Q: What does DFT-PBEsol give for ZrOSe (space group #129)?
A: The average volume per atom is 14.6 A^3/atom.

Q: What does LAK give for Ni2CuSn (space group #40)?
A: The electronic density of states near the Fermi level (within about 0.2 eV) is 0.548 states/eV per atom.

Q: What does MACE-MPA-0 (machine-learned potential) give for wurtzite SiGe (+3.6% biaxial strain in the (0001) plane) (remark: without LO-TO splitting)?
A: The ω_max(Γ) is 291 cm⁻¹.
Experimentally, Si0.5Ge0.5 (diamond-type random alloy, Fd-3m) has a highest zone-centre phonon of 490 cm⁻¹ (film, 300 K, Raman scattering).

Task: estimate the PBE+D3 result for rutile SnO2 (+2% uniaxial strain along [100]).
Answer: computed bandgap 0.90 eV
Measurements on SnO2 (P42/mnm) find a band gap of 3.7 eV (n-type).

Q: What does PET-OMAD-S (machine-learned potential) give for alpha-CsPbBr3?
A: The ΔE_f is -1.39 eV/atom.

Q: What does HSEsol give for an atomically thin sheet of Pt4Se3S3Te2?
A: The computed minimum vertical band gap is 1.016 eV.

Q: What does DFT (r2SCAN) give for Mg4ZrSnO8 (space group #10) (+1.5% biaxial strain in the (001) plane)?
A: The strain-induced change in total energy is 4.067 meV atom⁻¹ and the mean in-plane stress σ_∥ (positive = tensile) is 4.054 GPa.

Q: What does WC give for Zn2SeTe (space group #160)?
A: The elastic constant C13 is 37.57 GPa, the elastic constant C33 is 100.5 GPa, the elastic constant C44 is 20.46 GPa, the Poisson's ratio (Voigt–Reuss–Hill average) is 0.325, the aggregate compressional wave velocity V_P is 4.022 km/s and the speed of sound (shear waves, polycrystal) is 2.050 km/s.